r2SCAN+U run on FeF2 (iron(II) fluoride) (C2/m) finished: atomic volume = 12 Å³ per atom [experimental value: FeF2 (P42/mnm): volume 12.16 Å³/atom (diffraction)]
HSE run on Cs3TaSnP4 (Cmm2) finished: calculated E_gap = 1.6 eV
r²SCAN run on LuPS (Pnma) finished: mass per unit volume = 7.15 g/cc, E_compound − E_competing phases = -7 meV atom⁻¹, cohesive energy Ec = 5.26 eV per atom, total density of states (TDOS) at EF = 0.01 per eV per atom
a learned potential, quasi-harmonic to first order, on a structure that the potential relaxed and DFT didn't run on tetragonal lanthanum vanadate finished: average linear thermal expansion coefficient at 300 K (machine-learning potential) = 2.4 10⁻⁶/K, mean linear thermal expansion coefficient from 300 to 1000 K predicted by a machine-learning potential = 3.3 10⁻⁶/K, Grüneisen parameter γ at 300 K (MLIP) = 0.41, MLIP-predicted isochoric thermal pressure coefficient at 300 K = 0.85 MPa/K, a-axis CTE at 300 K (MLIP) = 0.5 10⁻⁶/K, αb (300 K, MLIP) = 0.5 10⁻⁶/K [experimental value: LaVO4 (P21/c): linear thermal expansion coefficient 9.74 10⁻⁶/K (303 to 1173 K, high-temperature powder XRD)]
GGA-PBE run on Li2MoO4 (lithium molybdate) (P63) finished: atomic volume = 18 Å³ per atom [experimental value: Li2MoO4 (R-3): volume 13.49 Å³/atom (150 K, diffraction)]
r²SCAN run on KNaSO4 (P3m1) finished: calculated E_gap = 6.0 eV
r2SCAN+D4 run on La2TeI4 (C2/c), NSP calculation finished: calculated E_gap = 2.3 eV
r2SCAN+U run on Ba2NiPoO6 (Fm-3m) finished: total magnetic moment per atom = 0.0 μ_B/atom
r²SCAN run on TmPtIn (P-62m) finished: mass per unit volume = 12.65 g/cc, E_compound − E_competing phases = -71 meV atom⁻¹, total density of states (TDOS) at EF = 0.72 per eV per atom
r2SCAN+U+rVV10 run on TiMoBr2Cl4 (C2) finished: site magnetic moment (max.) = 2.15 Bohr magnetons, volume magnetization μ0M = 0.00 T, energy of the lowest non-ferromagnetic order relative to the ferromagnetic state = -3 meV per magnetic atom
rev-vdW-DF2 run on CsTaCl6 (cesium hexachlorotantalate) (R-3) finished: formation energy = -1.8 eV per atom [experimental value: CsTaCl6 (phase not stated): formation enthalpy -1410 kJ/mol (single crystal, 298 K)]
HSE run on CdSnF6 (R-3) finished: calculated minimum vertical gap between the valence and conduction bands = 6.19 eV, mass per unit volume = 4.22 g/cc
r2SCAN+U run on MnCrRh2O6 (P1) finished: total magnetic moment per atom = 0.0 μ_B/atom
r²SCAN run on tetragonal Sr2ZnMoO6 finished: total magnetic moment per atom = 0.0 μ_B/atom
GGA-PBE run on TaIr3 (P63/mmc) finished: mass per unit volume = 20.83 g/cc, E_compound − E_competing phases = 12 meV atom⁻¹, cohesive energy Ec = 8.21 eV per atom, total density of states (TDOS) at EF = 0.36 per eV per atom [experimental value: TaIr3 (Pm-3m): density 20.6 g/cm³ (approximate)]
r²SCAN run on TlCo2SbO6 (Cmcm) finished: calculated minimum vertical gap between the valence and conduction bands = 1.93 eV